Simulation summary

DFT (r2SCAN) predicts that Co3Si (Pm-3m) (-0.75% biaxial strain in the (111) plane) (remark: without LO-TO splitting) has a top zone-centre optical mode of 330 1/cm. hybrid DFT (HSE06) predicts that rock-salt indium nitride (Fm-3m) ([110], [001] shear strain component = +6.75%) (remark: without LO-TO splitting) has a top zone-centre optical mode of 279 1/cm. In experiments on InN (F-43m), the highest zone-centre phonon is 457 cm⁻¹ (film, Raman scattering). GFN1-xTB (tight binding) gives orthorhombic In2Al2NP3 (Pmm2) (+3% [010] uniaxial strain, lateral dimensions fixed) an energy difference ΔE with respect to the unstrained lattice of 7.037 meV atom⁻¹ and a uniaxial stress (+ tensile, − compressive) of 3.483 GPa. hybrid DFT (HSE06) predicts that orthorhombic TiSn3O8 (Immm) has a mean atomic volume of 12 Å3/atom. N12 gives monoclinic niobium diarsenide (NbAs2) (C2/m) (+1.5% (100) biaxial strain) a minimum optical phonon frequency ω_min at the Γ point (imaginary modes negative) of 131.4 1/cm. DFT (r2SCAN) gives rhombohedral CoIr3Sb4Se4 (R3) (same cell size and shape as CoIr3Sb4Te4) a minimum optical phonon frequency ω_min at the Γ point (imaginary modes negative) of 91.19 1/cm. PET-MAD-S 1.6 (machine-learned potential) gives rhombohedral lanthanum aluminate (+1.6% (10-10) biaxial strain) a mean phonon thermal conductivity κ_ph at a temperature of 300 K of 8.290 W/m·K, a phonon thermal conductivity κ_ph in the plane normal to c at 300 K of 7.785 W/m·K, a c-axis lattice thermal conductivity at 300 K of 9.299 W/m·K and an isotropic average of the lattice thermal conductivity tensor at 300 K in the absence of isotopic disorder of 8.296 W/m·K. In the lab, unstrained LaAlO3 (R-3c) shows a thermal conductivity of 9 W/(m K) (295 K), a thermal conductivity of 0.32 W/(cm K) (single crystal, substrate at superconducting YBCO bolometer operating temperature) and a thermal conductivity of 11.5 W/(m K) (295 K, dc heated bar). DFT (r2SCAN) predicts that rhombohedral In2Ga2PAs3 (R3m) (+3% (10-10) biaxial strain) has a mean atomic volume of 26 Å3/atom. DFT (r2SCAN) predicts that monoclinic La6As2SbP3 (C2/m) has an average DOS within approximately ±0.4 eV of the Fermi level of 0.113 states/eV per atom and a highest Γ-point phonon frequency of the simulation cell of 237.6 1/cm. PET-OMat-S+D3(BJ) (machine-learned potential) gives HgSb2S4 (C2/m) a G_Hill of 12.15 GPa, a Young's modulus (Voigt–Reuss–Hill average) of 32.41 GPa, a Voigt-Reuss-Hill Poisson ratio ν_VRH of 0.334, a speed of sound (longitudinal, polycrystalline) of 2.948 km/s, a polycrystalline shear wave velocity of 1.473 km/s and a θ_D from elastic constants of 170.0 K. r2SCAN+rVV10 gives TiNiSi4 (P4/mmm) (+0.8% biaxial strain in the (100) plane) a mean atomic volume of 15 Å3/atom. DFT (LDA) predicts that Sr2CuZnN (P4/mmm) has a mean atomic volume of 20 Å3/atom.